First-principles data

CaPd2As2 (I4/mmm), -4.5% biaxial strain in the (001) plane by PET-OMat-S (machine-learned potential) => lowest optical phonon frequency at Γ (imaginary shown as negative) 56.29 1/cm
GeSc$_3$SbS$_7$ (P3m1, #156) by rVV10 (remark: doubtful) => average electron effective mass 1.36 mₑ
MgZn$_3$S$_2$Se$_2$ (P3m1, #156), at 8 GPa by GW (G0W0@PBE) => computed electronic band gap 3.36 eV
LaVSb$_3$ (lanthanum vanadium antimonide) (Pbcm, #57) by GGA-PBE => maximum local spin moment 1.270 μ_B
AlVO4 (I-4m2), +1% biaxial strain in the (100) plane by GGA-PBE => c 9.242 Å, mass density 3.716 g/cm3, average distance from each atom to its closest neighbor 1.882 Å, smallest first-neighbour distance of vanadium 1.869 Å, longest V bond length in the first coordination shell 1.901 Å, strain along the (100) plane normal -0.630 %
SrMgF4 (R-3m) by GGA-PBE (remark: without LO-TO splitting) => highest phonon wavenumber at q = 0 (without LO–TO splitting) 374 1/cm
rock-salt PbSe (Fm-3m), -1% biaxial strain in the (111) plane by LAK => V/N 31.3 Å³ per atom; vs measured: unstrained PbSe (Fm-3m): volume 28.71 Å³/atom (diffraction)
AlCu (P4/mmm), -1% biaxial strain in the (110) plane by GGA-PBEsol (remark: without LO-TO splitting) => highest phonon wavenumber at q = 0 (without LO–TO splitting) 285 1/cm
TiRuIr$_2$O$_8$ (titanium ruthenium iridium oxide) (Cmm2, #35) by SCAN (remark: doubtful: it includes the strain energy of another functional's geometry) => formation energy from the elements -1.57 eV/atom
Pb2TeSeO6 (Pm), -3% uniaxial strain along [010] by GGA-PBEsol => computed E$_g$ (direct) 2.674 eV
Ba$_8$Sb$_4$OH$_2$ (I4/mmm, #139), -1.2% biaxial strain in the (001) plane by GGA-PBEsol => strain along the (001) plane normal 0.593 %
In$_2$Ga$_2$N$_3$As (P3m1, #156), at 2 GPa by optB88-vdW => computed electronic band gap 0.00 eV
cubic Laves phase CaAl$_2$ by DFT-LDA => bulk modulus B 60 GPa; vs measured: bulk modulus 47 GPa
Sc2InGaO6 (R3), -2.25% biaxial strain in the (10-10) plane, other dimensions held by GGA-PBE => strain energy 15.17 meV per atom, mean in-plane stress (negative in compression) -9.308 GPa
In4Al3GaSe12 (R3) by GGA-PBE => mass density 5.418 g/cm3, average distance from each atom to its closest neighbor 2.589 Å, a-axis lattice constant 6.757 Å, c 36.22 Å, ⟨d$_{NN}$⟩ (Se site, 4-fold coordination) 2.706 Å
Y$_3$AlN$_4$ (yttrium aluminum nitride) (R$\bar{3}$m, #166), on the lattice of Y3ScN4 by HSE => computed electronic band gap 1.50 eV
Cu$_2$GaAlSe$_4$ (copper gallium aluminum selenide) (I$\bar{4}$, #82) by LAK (remark: doubtful: it includes the strain energy of another functional's geometry) => formation energy from the elements -0.69 eV/atom
intermetallic CaIn (Pm$\bar{3}$m, #221) by GGA-PBE (remark: doubtful) => density of electronic states g(E) within roughly 0.2 eV on either side of the Fermi level 0.496 states/eV per atom
TiMoN$_2$ (titanium molybdenum nitride) (P6$_3$/mmc, #194) by GGA-PBEsol => density of electronic states g(E) within roughly 0.2 eV on either side of the Fermi level 0.602 states/eV per atom
PbPd$_3$Se$_4$ (lead palladium selenide) (Pmmm, #47) by MACE-MPA-0 (machine-learned potential) => formation energy from the elements -0.27 eV/atom
PtPdTe$_4$ (platinum palladium telluride) (P2/m, #10) by rSCAN => density of electronic states g(E) within roughly 0.2 eV on either side of the Fermi level 0.438 states/eV per atom
In5GaN6 (P31m), +1% uniaxial strain along [1-100] by DFT-LDA => V/N 14.4 Å³ per atom
AuGaGeSe4 (I-4) by HSE06@PBE => computed E$_g$ (direct) 1.247 eV
AgCu$_2$Br$_3$ (silver copper bromide) (I$\bar{4}$m2, #119) by GFN1-xTB (tight binding) => lowest optical phonon frequency at Γ (imaginary shown as negative) 39.15 1/cm
2H-carborundum (P6$_3$mc, #186), -0.5% uniaxial strain along [0001] by r²SCAN => harmonic average of the effective mass of holes over crystal directions 0.768 mₑ, strain energy 0.479 meV per atom, uniaxial stress σ (positive in tension) -2.879 GPa; vs measured: unstrained SiC (6H, P63mc): hole mass 1 m_e
Sr$_2$BiNbO$_6$ (strontium bismuth niobium oxide) (I4/m, #87), at 2.5 GPa by mBJ => harmonic average of the effective mass of holes over crystal directions 0.438 mₑ
In$_3$GaP$_4$ (indium gallium phosphide) (P$\bar{4}$3m, #215) by r2SCAN+rVV10 => Poisson's ratio (Hill) 0.277, Vickers hardness predicted by an empirical model 5.917 GPa, polycrystalline longitudinal elastic wave velocity v$_l$ 5.233 km/s, speed of sound (shear waves, polycrystal) 2.904 km/s, θ$_D$ from the mean sound velocity 333.7 K
Os2MgZn4Ga (R-3m) by GGA-PBE => formation energy from the elements 0.20 eV/atom
WTiS$_2$Te$_2$ (P$\bar{6}$m2, #187) by rVV10 => formation energy from the elements -0.58 eV/atom
magnesium metaniobate (Cmmm, #65) by GGA-PBE (remark: doubtful: it includes the strain energy of another functional's geometry) => total energy with respect to the P42/mnm-ordered phase 32.23 meV per atom
diarsenic triselenide (C2/m, #12), +2% biaxial strain in the (100) plane, other dimensions held by PET-OMat-S+D3(BJ) (machine-learned potential) => strain energy 5.669 meV per atom, mean in-plane stress (negative in compression) 1.851 GPa
MoReS$_3$Se (P3m1, #156), -0.5% biaxial strain in the (0001) plane by PBE+D3(BJ) => strain along the (0001) plane normal 0.428 %